- copper gallium silicide (Cu₅GaSi) in Cmcm: r²SCAN unscreened plasma energy of free electrons 5.76 eV, least unscreened plasma energy over polarisations 5.31 eV, lowest plasmon 15.55 eV, plasmonic quality −ε1/ε2 at 633 nm 0.57, sunlight absorbed by an opaque piece 32 %, daylight through a 10 nm film 23 %
- barium lanthanum nickel oxide (BaLaNiO₄) in I4mm: r2SCAN+U (remark: metallic, and in good metals electrons carry most of the heat) bulk over shear modulus 2.04, longitudinal sound speed 5.69 km/s, transverse sound speed 3.10 km/s, mean sound speed 3.46 km/s, Debye temperature 428 K, minimum lattice thermal conductivity 1.1 W/(m K); vs expt.: BaLaNiO4 (tetragonal K2NiF4 type, I4/mmm): Debye temperature 327 K (ceramic, calorimetric, low-temperature specific heat below 16 K)